First-principles data

hybrid DFT (HSE06) gives LaNbO4 (I41/a) (+3% uniaxial strain along [001]) a theoretical band gap of 5.78 eV. Measurements on unstrained LaNbO4 (monoclinic fergusonite, C2/c) find a band gap of 4.35 eV (powder, UV-vis diffuse reflectance).
HISS predicts that MnFe2Pt (R-3m) (on the lattice of MnFe2Ni) has a theoretical band gap of 0.00 eV.